Simulation summary

compound, symmetry, system, functional, theoretical band gap [eV], experiment
Mg₂ZnSeTe₂, "I-4m2, #119", -, r2SCAN, 2.11, -
HfV3CN3, Amm2, -, r2SCAN+SOC, 0.00, -
BaSrI2Br2, Pmn21, -, mTASK, 5.86, -
carbon dioxide (CO₂), "C2, #5", -3% biaxial strain in the (001) plane, DD-r2SCANH, 12.51, -
Zr3Pt4Sb4, I-42m, -, r2SCAN, 1.21, -
NbNi2, Immm, on the lattice of NbPt2, LAK, 0.00, -
Al2BPAs2, P3m1, at 3 GPa, HSE06, 1.22, -
cesium iodate (CsIO₃), "R3m, #160", -, rMGGAC, 3.99, band gap 4.2 eV (powder)
cubic silicon diphosphide, -, -, rev-vdW-DF2, 0.00, "SiP2 (Pnma): optical gap 2.06 eV (5.5 K, A-exciton photoluminescence)"
AlSiCN, "P3m1, #156", -3% biaxial strain in the (11-20) plane, HSE06, 4.17, -
K₃Na₂AgTe₃, "Amm2, #38", -, PBE0-1/3+SOC, 2.87, -
W5Mo, P-3m1, on the lattice of Ta5Mo, HSE06, 0.00, -
ScV₃B₈, "P6/mmm, #191", -, r2SCAN, 0.00, -
TiV₂C₂, "Immm, #71", -, GAM, 0.00, -
Zn2Sn2S3Se, R3m, -, LDA, 0.15, -
Ag₂GaAl₂, "P2/m, #10", -, r2SCAN, 0.00, -
CsRbH4N2, Pm, -, r2SCAN, 2.48, -
GaAl3AsSb3, Amm2, -, HSE06, 0.50, -
Ca₂AlC₄, "I4/mmm, #139", -, LDA, 0.00, -
KAuI2, P63/mmc, -, AM05, 3.13, -
beta1-trinickel silicide, -, +6.75% shear strain between [110] and [001], optB86b-vdW, 0.00, "unstrained Ni3Si (Pm-3m): band gap 0 eV (metallic, no gap)"
Mg₂Si₂P₃Sb, "C2, #5", -, r2SCAN+rVV10, 1.25, -
BaSrPF, P4/nmm, -, r2SCANh, 2.21, -
Ga2AlNAs2, I-4m2, -, HSE12s, 0.76, -